| Formula | Symmetry | experimental value | Functional | Atomic volume [Å³/atom] |
|---|---|---|---|---|
| KTaO3 | Pm-3m | volume = 12.69 Å³/atom (298 K, diffraction) | r2SCAN+D3(BJ)-ATM | 12.6 |